Computed values

NiFeMn2 (Pmm2, #25), at 6 GPa; LAK; volume 10.4 Å³/atom
PbCdSTe (R3m); PET-MAD-S 1.6 (machine-learned potential); volume 33.1 Å³/atom
ScRh2In (Fm-3m); DFT (LDA); volume 15.7 Å³/atom
HgCd2MgTe4 (P-42m, #111), at 3 GPa; HISS (remark: without LO-TO splitting); highest zone-center phonon 278 cm-1
Y4Te3Se3S (C2, #5); DFT-PBEsol (remark: doubtful); hole mass (harmonic mean over directions) 0.590 m_e
fcc Al; DFT (LDA); density of states within about 0.2 eV of the Fermi level 0.380 states/eV per atom; mean Fermi velocity 14.97 10⁵ m/s; Drude plasma energy (mean over directions) 12.55 eV; resistivity times mean free path, ρλ (mean over directions) 4.946 10⁻¹⁶ Ω m² [experiment: plasma energy 15.1 eV (Drude plasma energy), product of resistivity and mean free path 7.6 10⁻¹⁶ Ω m² (single crystal, by Fuchs' model, residual resistivity against thickness)]
NbTa5Si4 (P4/m, #83); DFT-PBEsol; density of states within about 0.4 eV of the Fermi level 0.540 states/eV per atom; shear modulus (Hill average) 124.5 GPa; Young's modulus (Hill average) 314.3 GPa; highest zone-centre vibration of the computed cell 473.8 cm⁻¹; energy of mixing from Nb3Si2 and Ta3Si2 in the P4/mbm structure 7.352 meV/atom; Poisson's ratio (Hill average) 0.262
LiRb2CsF4 (Imm2, #44); DFT-PBEsol; lowest optical phonon at the zone centre (negative if imaginary) 40.64 cm⁻¹; mean electronic relative permittivity 2.244; long-wavelength refractive index (mean over directions) 1.498
AlCu2Pt (F-43m, #216); DFT-PBEsol; resistivity times mean free path, ρλ (mean over directions) 7.515 10⁻¹⁶ Ω m²
Zn2Pb2SeSTe2 (Pm, #6); DFT-PBEsol; lowest optical phonon at the zone centre (negative if imaginary) 31.79 cm⁻¹
Be3CdS3Se (Pmm2, #25); DFT-PBEsol; transverse speed of sound in a polycrystal 3.342 km/s; elastic Debye temperature 429.8 K
PbSb2O6 (C2/m, #12); DFT-PBEsol (remark: without LO-TO splitting); highest zone-center phonon 735 cm-1
BaHSCl (P6_3mc, #186); DFT (r2SCAN); static dielectric constant 7.7
CuZn2Ga (Pmm2); OFR2; density of states within about 0.2 eV of the Fermi level 0.226 states/eV per atom; mean Fermi velocity 9.878 10⁵ m/s
CaK2H3F (Immm, #71), -1% biaxial strain in the (001) plane; PBEsol+D4; energy relative to the unstrained cell 0.888 meV/atom; mean in-plane stress, positive in tension -0.778 GPa
ZnMgSSe (P-4m2, #115); r2SCAN+D4; static dielectric constant 7.7
Al4In2P3As3 (P3m1, #156), +1% biaxial strain in the (0001) plane; DFT-PBEsol; lowest optical phonon at the zone centre (negative if imaginary) 35.40 cm⁻¹
Zn3Cd2S3Se2 (R3m, #160); DFT (LDA) (remark: doubtful: it includes the strain energy of another functional's geometry); formation energy -0.66 eV/atom
Pt3Au (I4/mmm, #139); AM05; density of states within about 0.2 eV of the Fermi level 1.398 states/eV per atom; mean Fermi velocity 3.208 10⁵ m/s
LaTi2In3 (P4/mmm); DFT (r2SCAN); formation energy -0.29 eV/atom
Zn4Mg3S5Se2 (R3m, #160), +3.6% shear strain between [0001] and [11-20]; SevenNet-0+D3(BJ) (machine-learned potential); energy relative to the unstrained cell 1.580 meV/atom; shear stress 0.644 GPa
Cs4I3F (Pm-3m, #221); DFT (r2SCAN); electron effective mass 0.40 m_e
PbCaO3 (C2/m, #12); MACE-MPA-0+D3(BJ) (machine-learned potential); volume 15.4 Å³/atom
ZrGeO4 (I41/a), +4.5% biaxial strain in the (001) plane; DD-r2SCANH; calculated band gap 5.85 eV
MgAgSbO4 (I-4, #82); HISS; calculated band gap 3.66 eV
Cd4Ba2P2SbAs (I4mm, #107); DFT (LDA); volume 29.2 Å³/atom
Mg3BaSe4 (P6_3/mmc, #194); DFT (r2SCAN); hole mass (harmonic mean over directions) 0.389 m_e
VGe (P2_13, #198); BEEF-vdW; density of states within about 0.2 eV of the Fermi level 0.572 states/eV per atom
CuLa2LiO2S2 (P-4m2, #115); PBEsol+D3; lowest optical phonon at the zone centre (negative if imaginary) 84.47 cm⁻¹
Ru2NbZr (P4/mmm, #123); DFT-PBEsol; density 9.936 g/cm³; mean distance to the nearest neighbour 2.743 Å; lattice constant a 3.169 Å; lattice constant c 6.429 Å; mean distance from the Nb site to its 8 nearest neighbours 2.728 Å
SrZnO2 (R-3m), at 3 GPa; DFT (r2SCAN); volume 17.9 Å³/atom [experiment: SrZnO2 (Pnma) at ambient pressure: volume 13.90 Å³/atom (diffraction)]
InCuLa (P6_3/mmc, #194); MACE-MPA-0 (machine-learned potential); bulk modulus 49 GPa